## C1 N4 Ti4 V1 [R3m]
SevenNet-l3i5 (machine-learned potential) results
cell volume per atom: 9.6 Å³/atom

## arsenic triiodide [R-3], uniaxially strained by +2% along [1-100], zero transverse strain
r²SCAN+D3(BJ) results
mean nearest-neighbour distance: 2.659 angstrom
distance from arsenic to the closest atom in its first coordination shell: 2.658 angstrom
longest center-to-vertex distance in the As coordination polyhedron: 3.265 angstrom

## tetragonal tungsten disilicide, +2.4% uniaxial deformation along [110]
PBEsol results
cell volume per atom: 13.6 Å³/atom
measured: unstrained WSi2 (I4/mmm): volume 13.48 Å³/atom (diffraction)

## C2 Si1 Ti1 [P63mc], under biaxial strain of -1% in the (0001) plane
PBE results
theoretical band-gap energy: 0.90 eV

## HfZr2Ti2N5 [Immm], +1% biaxial strain in the (001) plane
PBEsol results
longest center-to-vertex distance in the Hf coordination polyhedron: 2.235 angstrom
lattice strain Δd/d_0 of the (001) planes: -0.660 %

## Fe2 Ni1 Pt1 [Pmm2]
EAM (force field) results
lowest q = 0 optical phonon frequency ν_opt (minus sign if imaginary): 73.32 cm⁻¹

## Ag1 Br3 K2 [P-3m1], lattice fixed to that of K2AgCl3
PBEsol results
remark: without LO-TO splitting
ω_max(Γ): 198 cm⁻¹

## ordered Ta0.5Nb0.5N [P-6m2]
PBE results
cell volume per atom: 10.9 Å³/atom

## sulvanite Cu3NbS4 [P-43m]
PBEsol results
lowest q = 0 optical phonon frequency ν_opt (minus sign if imaginary): 90.72 cm⁻¹
average high-frequency dielectric constant: 6.806
mean long-wavelength refractive index: 2.609
Δn (n_e − n_o): 0.000

## Ba2 O6 Sn1 Ti1 [Amm2], +2.4% uniaxial deformation along [100]
PBEsol results
average electron effective mass: 0.36 mₑ

## N2 Ta1 V1 [P-6m2], under biaxial strain of +2% in the (0001) plane, other dimensions fixed
PBEsol results
mean density of states in a window of roughly ±0.2 eV centred on E_F: 0.120 states/eV per atom
strain-induced change in total energy: 18.90 meV per atom
mean biaxial stress (tension positive): 15.33 GPa

## O14 P4 Pb1 V2 [P-1]
PBEsol+U results
maximum local spin moment: 1.850 μB

## Fe3 Mn1 Pt2 [P4/mmm]
PET-OMat-S (machine-learned potential) results
remark: without LO-TO splitting
ω_max(Γ): 265 cm⁻¹

## Ir1 Mo1 Se4, nanosheet
LDA results
electron work function: 4.65 eV

## B2 RuTi [Pm-3m]
PET-OMat-S (machine-learned potential) results
Voigt–Reuss–Hill shear modulus: 108.6 GPa
Hill Young's modulus E_H: 277.1 GPa
elastic stiffness c11: 400.7 GPa
elastic stiffness c12: 109.2 GPa
elastic stiffness c44: 89.02 GPa
VRH Poisson's ratio: 0.276

## ordered HfS0.75Te0.75Se0.5, nanosheet
LAK results
ionisation energy: 4.85 eV